Computed values

DFT (r2SCAN) gives Ba₂MgPt₂ (#72) a mean Bader charge (Ba) of 1.20 e, a mean Bader charge (Mg) of 1.48 e and a mean Bader charge (Pt) of -1.94 e. hybrid DFT (HSE06) gives AuF (#62) a calculated least direct gap of 0.50 eV, a calculated band gap with spin-orbit coupling of 0.29 eV and a calculated least direct gap with spin-orbit coupling of 0.57 eV. r2SCAN+rVV10 predicts that CuCrP2S6 (P21/c) has a quadrupole coupling size (Cr) of 3.69 MHz and a highest NQR line (Cr) of 2.09 MHz. r2SCAN+U predicts that CsBa₂CoO₄ (#63) has a hole mass (along a) of 2.2 m_e, a hole mass (along c) of 9.6 m_e and a hole mass (along b) of 45 m_e. DFT (r2SCAN) predicts that NbPdSi (#62) has a volume of 15.1 Å³/atom. r2SCAN shifted to the HSE06 gap predicts that Na₃CeEr₂S₆ (#12) has a refractive index at long wavelengths of 2.05, an electronic permittivity of 4.22, a refractive index at 589 nm of 2.11, a birefringence at long wavelengths of 0.098, a birefringence at 589 nm of 0.112 and a Abbe number of 26. DFT (r2SCAN) predicts that La₃Mg₂Zn₇ (#166) has a states at the Fermi level per eV per atom of its element (La 5d) of 1.45, a states at the Fermi level per eV per atom of its element (La 4f) of 0.15 and a states at the Fermi level per eV per atom of its element (Zn 3d) of 0.013. r2SCAN+rVV10 gives Rb₂CuAmCl₆ (#12) a plasma frequency of 0.70 eV, a rms Fermi velocity of 1.14 ×10⁵ m/s, a resistivity times mean free path of 138 ×10⁻¹⁶ Ω m², a lowest plasma frequency of 0.23 eV, a highest plasma frequency of 0.86 eV and a resistivity times mean free path along best axis of 93.7 ×10⁻¹⁶ Ω m². r2SCAN+U predicts that Mg₁₁Mn₂O₁₃ (#71) has a bulk modulus of 165 GPa. r2SCAN shifted to the HSE06 gap gives Ba₂Ti₃Ru₄O₁₈ (#14) a refractive index at 589 nm (along b) of 2.95, a refractive index at 589 nm (at 3° from c) of 3.28 and a refractive index at 589 nm (nearly perpendicular to the bc plane) of 3.43. DFT (r2SCAN) gives Rb₃GaF₆ (#14) a mean electron mass of 0.51 m_e. DFT (r2SCAN) predicts that Ca₆Cu₃N₅ (#105) has an electron density of states mass of 0.69 m_e, an effective density of conduction states at 300 K of 1.4e+19 per cm³, a distance to the next conduction band of 0.40 eV, a hole mass of 6.1 m_e, a hole density of states mass of 6.4 m_e and an effective density of valence states at 300 K of 4e+20 per cm³. r2SCAN+rVV10 predicts that CaAcPTe (#160) has an energy of formation of -1.79 eV/atom. DFT (r2SCAN) predicts that Mn₄Se₃S₂ (#12) has a volume of 19.8 Å³/atom. r2SCAN+rVV10 gives RbAg₂PS₄ (#121) an energy of formation of -0.59 eV/atom. r2SCAN with spin–orbit coupling predicts that InRhCl6 (C2) has a valence spin splitting of 5 meV and a conduction spin splitting of 1 meV. DFT (r2SCAN) predicts that Ti3AlC (Pm-3m) has a field gradient Vzz (Ti) of -12.0 ×10²¹ V/m², a field gradient's asymmetry (Ti) of 0.00, a quadrupole coupling size (Ti) of 71.8 MHz, a highest NQR line (Ti) of 15.4 MHz, a field gradient Vzz (Al) of 0.00 ×10²¹ V/m² and a field gradient Vzz (C) of 0.00 ×10²¹ V/m². r2SCAN+U shifted to the HSE06 gap gives CaV₂(P₂O₇)₂ (#2) an onset of direct absorption at 1 per μm of 3.19 eV, a calculated onset above band gap of 0.05 eV, an onset of direct absorption at 10 per μm of 5.30 eV, a direct absorption at 589 nm of 0.00 per μm and an efficiency of an ideal solar cell 0.5 μm thick by direct absorption of 2.0 %. DFT (r2SCAN) gives TiRh₂ (#65) a permittivity at 633 nm (ε1) of 3.7 and a permittivity at 633 nm (ε2) of 39. r2SCAN with spin–orbit coupling gives C₄H₈CdF₄MoN₂O₄ (#154) a valence spin splitting of 0.00 meV and a conduction spin splitting of 2 meV. DFT (r2SCAN) gives Rb₃YF₆ (#225) a volume of 21.9 Å³/atom. As measured, Rb3YF6 (I4/mmm) has a volume of 20.16 Å³/atom (diffraction). DFT (r2SCAN) predicts that Ca₅Hg₃ (#140) has a bulk modulus of 32 GPa. r2SCAN+U+rVV10 gives NaLi₂VBr₆ (#146) a nearest neighbours (V–Br) of 2.56 Å, a nearest neighbours (Li–Br) of 2.63 Å and a nearest neighbours (Na–Br) of 2.83 Å. r2SCAN shifted to the HSE06 gap with spin–orbit coupling gives PbYCuSe₂S (#63) a calculated onset above band gap of 0.30 eV, an onset of direct absorption at 10 per μm of 2.39 eV, a direct absorption at 589 nm of 0.00 per μm and an efficiency of an ideal solar cell 0.5 μm thick by direct absorption of 14.9 %. DFT (r2SCAN) predicts that Y₂Nb₂Ge₂C (#139) has a magnetisation of 0.025 T and a spin polarisation at Fermi level of -6 %. DFT (r2SCAN) gives MgIrIn₄ (#51) a reflectance (450 nm) of 63 %, a reflectance (550 nm) of 62 %, a reflectance (633 nm) of 61 % and a reflectance (650 nm) of 61 %. DFT (r2SCAN) predicts that MgNi₂P₂ (#139) (remark: metallic, and in good metals electrons carry most of the heat) has an electronic thermal conductivity by Wiedemann Franz at 300 K of 45 W/(m K), a bulk over shear modulus of 3.16, a longitudinal sound speed of 6.32 km/s, a transverse sound speed of 2.98 km/s, a mean sound speed of 3.35 km/s, a Debye temperature of 424 K and a minimum lattice thermal conductivity of 1.2 W/(m K). DFT (r2SCAN) predicts that LuAu₃ (#59) (remark: metallic, and in good metals electrons carry most of the heat) has a bulk over shear modulus of 3.53, a longitudinal sound speed of 3.21 km/s, a transverse sound speed of 1.46 km/s, a mean sound speed of 1.64 km/s, a Debye temperature of 183 K and a minimum lattice thermal conductivity of 0.48 W/(m K). DFT (r2SCAN) predicts that Zr2V3Ni (P63/mmc) has a states at the Fermi level per eV per atom of its element (Zr 4d) of 0.63, a states at the Fermi level per eV per atom of its element (V 3d) of 0.83 and a states at the Fermi level per eV per atom of its element (Ni 3d) of 0.38. r2SCAN+U predicts that Sr₂La₂CuTi₃O₁₂ (#123) has an energy above hull of 36 meV/atom and a density of 5.58 g/cm³. hybrid DFT (HSE06) gives Li₂Mn₃GaO₈ (#12) a calculated band gap of 2.29 eV. DFT (r2SCAN) predicts that Ru₂AlSn (#123) has a nearest neighbours (Ru–Al) of 2.64 Å and a nearest neighbours (Ru–Sn) of 2.72 Å.